DFT results

| Crystal | Symmetry | System | Functional | Volume [Å³ per atom] | experiment |
|---|---|---|---|---|---|
| ordered Sc0.2Al0.8N | I-4m2, #119 | [100] axis strained uniaxially by -0.75% | r²SCAN | 11.1 | - |
| TlInSe | P21/m, #11 | - | GGA-PBEsol | 29.8 | - |
| Rb2KTcO4 | I-4, #82 | at a pressure of 2.5 GPa | LDA | 17.4 | - |
| MgNbZnNi | F-43m, #216 | - | rMS-RPBEl | 15.0 | - |
| Sc2SeTe2 | R-3m, #166 | - | r2SCAN+rVV10 | 27.5 | - |
| CoNi5Mg2C2 | I4/mmm, #139 | - | GGA-PBEsol | 10.7 | - |
| Nb8Ni3Ru | C2/m, #12 | - | SG4 | 15.4 | - |
| Au3Ag | Pmm2, #25 | at a pressure of 4.5 GPa | GGA-PBEsol | 16.5 | - |
| ScRbO2 | R-3m, #166 | - | r²SCAN | 16.6 | ScRbO2 (P63/mmc): volume 14.63 Å³/atom (diffraction) |
| trinickel silicide (Ni3Si) | I4/mmm, #139 | - | PET-OMat-S (machine-learned potential) | 10.7 | - |
| Y4Cu3AgSn2 | Cm, #8 | - | SevenNet-0 (machine-learned potential) | 22.0 | - |
| Sr2IrRhN2 | Pmmm, #47 | - | r2SCAN+rVV10 | 18.4 | - |
| MgCd2S3 | P3m1 | -3% biaxial strain in the (0001) plane | MACE-MPA-0 (machine-learned potential) | 24.4 | - |
| Ba2ZnAl | P4/mmm, #123 | - | HSE | 35.6 | - |
| RbLiGeF6 | P312 | - | PET-MAD-S 1.6 (machine-learned potential) | 15.4 | - |
| Hf2TiTe6 | P-3m1 | - | r2SCAN+D3(BJ)-ATM | 29.8 | - |
| Ta2Nb2Pt | Cm, #8 | [010] axis strained uniaxially by +1.2% | r²SCAN | 17.4 | - |
| PbMg3SeTe3 | Pmm2, #25 | - | SevenNet-l3i5 (machine-learned potential) | 36.0 | - |
| rhombohedral trinickel carbide | - | (0001) biaxial strain, ε = -1.2% | GGA-PBEsol | 9.4 | - |
| cuprous aluminum chloride (CuAlCl4) | I-4, #82 | - | r²SCAN | 24.6 | CuAlCl4 (Pna21): volume 25.06 Å³/atom (293 K, diffraction) |
| BaMgTe2 | R-3m | - | r2SCAN0 | 34.0 | - |
| ordered Al0.5Ga0.5SbO4 | P2, #3 | (001) biaxial strain, ε = -1% | GGA-PBEsol | 10.2 | - |
| LaInS2 | R-3m, #166 | - | HSE | 29.0 | - |
| KAg3Se2 | P-3m1, #164 | - | PET-MAD-S 1.6 (machine-learned potential) | 29.7 | KAg3Se2 (C2/m): volume 23.98 Å³/atom (diffraction) |